Simulation summary

FePdSe4 [P21/c] / PET-OMat-S (machine-learned potential) / heat of formation -0.28 eV/atom
Pt7Al [Fm-3m] / SCAN+rVV10 (remark: doubtful: it includes the strain energy of another functional's geometry) / heat of formation -0.40 eV/atom
Sn5Si4C3 [Pm] / TM (remark: doubtful: it includes the strain energy of another functional's geometry) / heat of formation 0.45 eV/atom
Cu3Au-type TaIr3 / optB88-vdW / heat of formation -0.69 eV/atom
GeNbF6 [Fm-3m] / PET-MAD-S 1.6 (machine-learned potential) / heat of formation -2.71 eV/atom
FeTe5 [Cmmm] / SevenNet-0 (machine-learned potential) (remark: doubtful: it relaxed to a cell whose proportions differ from the given one's by over 8%) / heat of formation 0.01 eV/atom
BaMgPF [P4/nmm] / r2SCAN+rVV10 / heat of formation -2.33 eV/atom
Na2AgPS4 [I-4] / PBEsol / heat of formation -0.66 eV/atom
Sc4N [Cmce] / SevenNet-0 (machine-learned potential) (remark: doubtful: it relaxed to a cell whose proportions differ from the given one's by over 8%) / heat of formation -0.84 eV/atom
CoWSb2 [P63/mmc] / LDA / heat of formation 0.17 eV/atom
AgCrTe2 [R-3m] / r²SCAN / heat of formation -0.26 eV/atom
PtRu8 [I4/mmm] / PBEsol / heat of formation 0.07 eV/atom
CrSiSe3 [R-3] / rev-vdW-DF2 / heat of formation -0.44 eV/atom
MgHg2SeTe2 [Immm] / HSE06 (remark: doubtful: it includes the strain energy of another functional's geometry) / heat of formation -0.36 eV/atom
SrRu2Pb2 [I4/mmm] / HSE06 (remark: doubtful: it includes the strain energy of another functional's geometry) / heat of formation 0.07 eV/atom
Zn3NbAu4 [P4/mmm] / r²SCAN / heat of formation -0.21 eV/atom
LiVPO5 [Aem2] / revTPSS (remark: doubtful: it includes the strain energy of another functional's geometry) / heat of formation -2.28 eV/atom
TiWRu3Co3 [P-4m2] / TM (remark: doubtful: it includes the strain energy of another functional's geometry) / heat of formation -0.12 eV/atom
BaLa5S8 [I-4] / HSE06 / heat of formation -2.38 eV/atom
Sc2Te3 [Fddd] / r²SCAN (remark: doubtful: it includes the strain energy of another functional's geometry) / heat of formation -1.44 eV/atom
Lu2Si2S7 [C2/m] / MACE-MPA-0 (machine-learned potential) / heat of formation -1.14 eV/atom
MnS2 [Fd-3m] / HSE06 (remark: doubtful: it includes the strain energy of another functional's geometry) / heat of formation -0.52 eV/atom; vs experimental value: MnS2 (Pa-3): formation enthalpy = -210 kJ/mol, or -0.72 eV/atom (298 K, thermochemical tables)
Hf5PbSe8 [C2/m] / PET-MAD-S 1.6 (machine-learned potential) (remark: doubtful: it includes the strain energy of another functional's geometry) / heat of formation -1.17 eV/atom
CaSc2FeO6 [R-3] / PBEsol / heat of formation -2.72 eV/atom